## triclinic Ag2AlFeCl6I2 (space group #1), 1/1 SL
LDA+U results
net magnetization: 0.42 μ_B/atom

## tetragonal Ti2Co4CuRh (space group #123), 2/2 SL
LDA results
net magnetization: 0.07 μ_B/atom

## U2AsPS2 (space group P4/nmm), 1 + 1 superlattice
r²SCAN results
net magnetization: 0.85 μ_B/atom

## trigonal Ru6Co4CuNi (space group #156), 1/1 SL
LDA results
net magnetization: 0.52 μ_B/atom

## monoclinic CrTi2HfC4 (space group #8)
r²SCAN results
net magnetization: 0.21 μ_B/atom

## cubic Cs2RuI6 (space group #225)
r2SCAN-L results
net magnetization: 0.22 μ_B/atom

## L12 FePt3 (space group #221)
HSE06 results
remark: not the ground state
net magnetization: 1.33 μ_B/atom
experiment: Fe0.25Pt0.75 (alloy, Fm-3m): saturation moment per atom = 0.94 μB (4.2 K, magnetization)

## CoTeS (space group Pmn21)
HSE06 results
net magnetization: 0.33 μ_B/atom

## HfTiFe8Zn2 (space group P-4m2), 2 + 2 superlattice
PBEsol results
remark: doubtful
net magnetization: 0.95 μ_B/atom

## tetragonal Fe3Co2Ir2Cu (space group #99), 1/1 SL
r2SCAN+SOC results
net magnetization: 1.73 μ_B/atom

## cubic Cu3FeS4 (space group #215)
LDA results
net magnetization: 0.38 μ_B/atom

## AlB2-type chromium diboride
HSE06 results
net magnetization: 0.71 μ_B/atom

## cubic ZrTiMn4 (space group #216)
WC results
net magnetization: 0.39 μ_B/atom

## tetragonal Cr4AlGa (space group #123), 1/1 SL
r2SCAN+SOC results
remark: doubtful
net magnetization: 0.30 μ_B/atom

## tetragonal cobalt fluoride (space group #136)
vdW-DF-cx results
net magnetization: 1.00 μ_B/atom

## Zr2FeZn (space group P4/mmm)
MS1 results
net magnetization: 0.08 μ_B/atom